DFT results

## tetragonal ordered Ge0.25Si0.75O2 (space group P-4), under biaxial strain of +0.8% in the (001) plane
PET-OMat-S (machine-learned potential) results
volume: 15.8 Å³ per atom

## orthorhombic Na2MnCl4 (space group Pbam), ferromagnetic configuration
RPBE results
volume: 24.9 Å³ per atom
observed: Na2MnCl4 (Pbam): volume 22.66 Å³/atom (diffraction)

## hexagonal YMn3Nb3Ge6 (space group P6mm), under biaxial strain of -0.8% in the (0001) plane
PBEsol results
density of states within about 0.4 eV of the Fermi level: 0.499 states/eV per atom
spin polarisation near the Fermi level: 12.84 %
largest spin moment on one atom: 2.003 μB
energy relative to the unstrained cell: 1.905 meV/atom
mean in-plane stress, positive in tension: -2.418 GPa

## cubic Ca3VO4 (space group Pm-3m)
PBEsol results
transverse speed of sound in a polycrystal: 4.739 km/s
elastic Debye temperature: 674.9 K

## monoclinic ZrO2 (space group C2/m)
rigid-ion Morse (force field) results
shear modulus (Hill average): 58.34 GPa
Young's modulus (Hill average): 160.0 GPa
observed: ZrO2 (baddeleyite, P21/c): shear modulus 97 GPa; ZrO2 (phase not stated): Young's modulus 210 GPa (ceramic)

## monoclinic Zn3Sb2O8 (space group C2/c)
HSE06@PBE results
calculated band gap: 3.07 eV

## monoclinic RhCoAu2 (space group C2/m)
PBEsol results
density: 15.68 g/cm³
mean distance to the nearest neighbour: 2.703 Å
lattice constant a: 9.067 Å
lattice constant b: 2.787 Å
lattice constant c: 4.749 Å
β of the conventional cell: 101.2 °

## tetragonal KNaAl2Te4 (space group I422), +3% uniaxial deformation along [001]
PET-OMAD-S (machine-learned potential) results
lowest optical phonon at the zone centre (negative if imaginary): 52.05 cm⁻¹